Calculated properties

When PdCl2 (Pnnm) is calculated with DFT-PBE, the atomic volume is 32.3 Å3/atom. When SrHF (P-62m) is calculated with optB86b-vdW, the atomic volume is 15.0 Å3/atom. When rubidium hexabromostannate(IV) (P-3m1, No. 164) is calculated with r2SCAN+rVV10, the atomic volume is 33.2 Å3/atom. When MoO3 (P31m) is calculated with DFT-PBEsol, the atomic volume is 15.2 Å3/atom. In experiments on MoO3 (Pnma), the volume is 12.68 Å³/atom (293 K, diffraction). We ran DFT-PBEsol on CaVB4 (P6/mmm) and found that its atomic volume is 9.5 Å3/atom. When ordered Na$_{0.5}$Li$_{0.5}$GaTe$_{2}$ (I-4, No. 82) is calculated with r2SCAN+rVV10, the atomic volume is 31.7 Å3/atom. We ran r2SCAN+rVV10 on indium selenochloride (Pmn2$_{1}$, No. 31) and found that its atomic volume is 29.5 Å3/atom. We ran r2SCAN+rVV10 on antiperovskite Na$_{3}$HSe and found that its atomic volume is 17.9 Å3/atom. We ran r2SCAN+rVV10 on NbS$_{2}$Cl$_{2}$ (Cm, No. 8) and found that its atomic volume is 21.1 Å3/atom. As measured, NbS2Cl2 (C2/m) has a volume of 21.75 Å³/atom (diffraction). When CsCoRuAs2 (I-4m2) is calculated with DFT-r2SCAN, the atomic volume is 23.1 Å3/atom. When Pb3SnSe3Br2 (P3m1) is calculated with r2SCAN+rVV10, the atomic volume is 30.5 Å3/atom. When hexagonal calcium monoaluminate is calculated with DFT-r2SCAN, the atomic volume is 12.8 Å3/atom. When CaAl2O4 (P21/c) is measured, the volume is 12.76 Å³/atom (diffraction). We ran DFT-r2SCAN on Bi$_{4}$PdBa$_{2}$ (Amm2, No. 38) and found that its atomic volume is 34.1 Å3/atom. We ran r2SCAN+rVV10 on Ba2CaMoO6 (Fm-3m) and found that its atomic volume is 14.6 Å3/atom. As measured, Ba2CaMoO6 (Fm-3m) has a volume of 14.71 Å³/atom (diffraction). We ran r2SCAN+rVV10 on TlICl (P2$_{1}$/c, No. 14) and found that its atomic volume is 36.2 Å3/atom. We ran r2SCAN+rVV10 on MgBaSbBr (P-3m1, No. 164) and found that its atomic volume is 35.5 Å3/atom. We ran r2SCAN+rVV10 on CaRh2Si2 (I4/mmm) and found that its atomic volume is 16.5 Å3/atom. When Nb$_{2}$Hf$_{2}$C$_{3}$ (R-3m, No. 166) is calculated with DFT-r2SCAN, the atomic volume is 13.2 Å3/atom. We ran DFT-r2SCAN on Ba2CaTi3O9 (Pmm2) and found that its atomic volume is 12.6 Å3/atom. We ran DFT-PBEsol on CaMoO3 (Imma) and found that its atomic volume is 11.7 Å3/atom. Experimentally, CaMoO3 (Pnma) has a volume of 11.84 Å³/atom (diffraction). We ran DFT-r2SCAN on Cs$_{2}$ZnN$_{12}$ (Pca2$_{1}$, No. 29) and found that its atomic volume is 18.4 Å3/atom. Experiment gives it a volume of 18.31 Å³/atom (diffraction). We ran DFT-r2SCAN on antiperovskite AlSc$_{3}$C (Pm-3m, No. 221) and found that its atomic volume is 18.2 Å3/atom. We ran DFT-r2SCAN on KAsH$_{2}$ (Cm, No. 8) and found that its atomic volume is 21.6 Å3/atom. We ran r2SCAN+rVV10 on Cu2Te3 (P-3m1) and found that its atomic volume is 23.3 Å3/atom.